- Pd₅V (C2/m): r²SCAN bulk modulus 181 GPa
- FeN₃Sr₃ (P6₃/m): r²SCAN formation energy -0.81 eV per atom
- FePdSb₄ (P2₁/c): r2SCAN+rVV10 theoretical E_gap 0.00 eV
- AsLiMn (P4/nmm): r2SCAN+rVV10 G-modulus 42 GPa, modulus of elasticity 101 GPa
- CoFe₂Mn₂ (R3m), (101̄1) surface plane: r²SCAN surface formation energy 2.13 J/m2
- alpha-beryllium nitride: the RPA on formation and cohesion (on r2SCAN's orbitals) formation energy in the random phase approximation -1.22 eV per atom, RPA atomization energy per atom 5.04 eV per atom; vs measured: formation enthalpy = -134.5 kcal/mol (298 K)
- FeInO3 (R3m): HSE06 theoretical minimum direct band gap 3.03 eV, ρ_calc 6.19 g cm⁻³, energy above the convex hull of competing phases 21 meV atom⁻¹
- As2O3 (R3m): evGW0 theoretical E_gap 5.83 eV; vs measured: As2O3 (phase not stated): band gap = 4.0 eV
- Cu₄MgS₁₂Sc₄Ti₂ (R3̄m): r²SCAN (remark: the magnetic order is undecided) site magnetic moment (max.) 0.59 μB, spontaneous magnetization 0.04 T, Fermi-level spin polarization magnitude 52 %
- CuO₇TaW (P2₁): r2SCAN+rVV10 (remark: the magnetic order is undecided) magnetic moment 0.05 μB per atom
- AcLi₂O₆V₂ (P4/mmm): r²SCAN G-modulus 98 GPa, modulus of elasticity 249 GPa
- CuY (Cmcm): r²SCAN bulk modulus 70 GPa; vs measured: CuY (Pm-3m): bulk modulus = 70.5 GPa (single crystal, from single-crystal elastic constants)
- MgGeAs₂ (magnesium germanium arsenide) (P3m1): HSE06 theoretical E_gap 0.00 eV
- A15 SiW₃ (Pm3̄n): r²SCAN G-modulus 153 GPa, modulus of elasticity 392 GPa
- Si₂TiW₃ (F222): r²SCAN volume 14.5 Å^3/atom
- Zr2WCrB2N2 (Amm2), no spin: r²SCAN theoretical E_gap 0.00 eV
- Cl₇I₂Sb (P1̄): optB86b-vdW, from the elastic constants polycrystalline longitudinal sound velocity 2.07 km s⁻¹, polycrystalline transverse sound velocity 1.11 km s⁻¹, Debye temperature θ_D calculated from elastic constants 110 K
- ScNi4P2 (R-3m), (10-17) surface, no spin: r²SCAN surface formation energy 1.56 J/m2
- N₅Nb₂SrTi (Cmcm): r2SCAN+rVV10 formation energy -1.43 eV per atom
- In₃N₅W (P2₁): PET-MAD, harmonic, on a structure that the potential relaxed and DFT didn't minimum optical mode frequency at Γ from a machine-learning force field (MLFF, imaginary modes negative) 23 1/cm, ML-potential frequency of the top Gamma-point phonon excluding the LO shift 1113 1/cm, lowest phonon frequency at cell-doubling wavevectors from a machine-learning potential (negative if imaginary) 10 1/cm, wavenumber of the largest imaginary mode from a machine-learned force field (written as negative, 0 if absent) 0 1/cm, MLIP maximum phonon frequency 1132 1/cm, average phonon frequency from a machine-learning interatomic potential 355 1/cm
- ScAlCO (P63mc), (21-30) surface: r²SCAN surface formation energy 1.98 J/m2
- Ca₃GaLaSb₄ (P2₁/c): r2SCAN+rVV10 ρ_calc 4.87 g cm⁻³, energy above the convex hull of competing phases 20 meV atom⁻¹, crystal binding energy relative to isolated atoms 3.88 eV per atom, D(E_F) 0.02 per eV per atom
- N₂TiW (P4/mmm): r²SCAN G-modulus 128 GPa, modulus of elasticity 342 GPa
- B₂CaO₆Te (P3₂): r²SCAN theoretical minimum direct band gap 4.44 eV
- LiMgNaTe₂ (P3m1): r2SCAN+rVV10 formation energy -1.13 eV per atom
- Mo₂N₄Zr (Pbcm): r²SCAN volume 11.3 Å^3/atom
- OZr₃ (Cmmm): r²SCAN r2SCAN resistivity of a square wire of width 8 nm at 300 K 27.4 micro-ohm cm
- ScNbSe4 (P-3m1): r2SCAN+rVV10 formation energy -1.13 eV per atom
- CuO₁₀Zn₉ (P1): r2SCAN+U+rVV10 volume 11.7 Å^3/atom
- AuP (Imma), spin-restricted: r2SCAN+rVV10 volume 20.9 Å^3/atom
- CaSO₄ (calcium sulfate) (I4₁/a): r²SCAN formation energy -2.34 eV per atom; vs measured: CaSO4 (Cmcm): formation enthalpy = -1432.7 kJ/mol (298 K)
- In₃N₅Y₂ (P3m1): r²SCAN formation energy -0.81 eV per atom